[PBEsol] SnGe2N4 [Imma, orthorhombic], +1% biaxial strain in the (010) plane: theoretical Eg^dir = 0.676 eV
[PBEsol] Mg4Hg2SeTe5 [P3m1, trigonal] (remark: doubtful: the gap is so narrow that the bands may be crossed or inverted): theoretical Eg^dir = 0.022 eV
[WC] CsK2BiF6 [R3], at 1.5 GPa: theoretical Eg^dir = 4.887 eV
[B1WC] SiO2 [P6322]: theoretical Eg^dir = 7.351 eV [experiment: SiO2 (P42/mnm): optical gap 8.75 eV (single crystal, 290 K, optical absorption threshold)]
[HSE06] Ga2Fr2P2O [C2/m, monoclinic]: theoretical Eg^dir = 1.887 eV
[PBEsol] In3AlAs3P [R3m]: theoretical Eg^dir = 0.182 eV
[HSE12] BiMgSbF12 [P1, triclinic], +3% biaxial strain in the (001) plane, other dimensions held: theoretical Eg^dir = 5.617 eV
[SCAN] ordered AlAs0.8Sb0.2 [I-4, tetragonal], +1.6% uniaxial strain along [001], other dimensions held: theoretical Eg^dir = 1.972 eV
[HSE06] Hg2CdSTe2 [P3m1, trigonal], on the lattice of MgHg2STe2: theoretical Eg^dir = 0.193 eV
[B1WC] ordered AlP0.5Sb0.5 [R3m, rhombohedral], at 4 GPa: theoretical Eg^dir = 1.450 eV
[PBEsol] Sr2Nb2O7 [C2/m], on the lattice of Ca2Nb2O7: theoretical Eg^dir = 4.154 eV [experiment: unstrained Sr2Nb2O7 (layered perovskite, Cmc21): band gap 3.9 eV]
[SCAN0] Na4K3RbS4 [I4mm, tetragonal], +1.8% shear strain between [100] and [001]: theoretical Eg^dir = 4.494 eV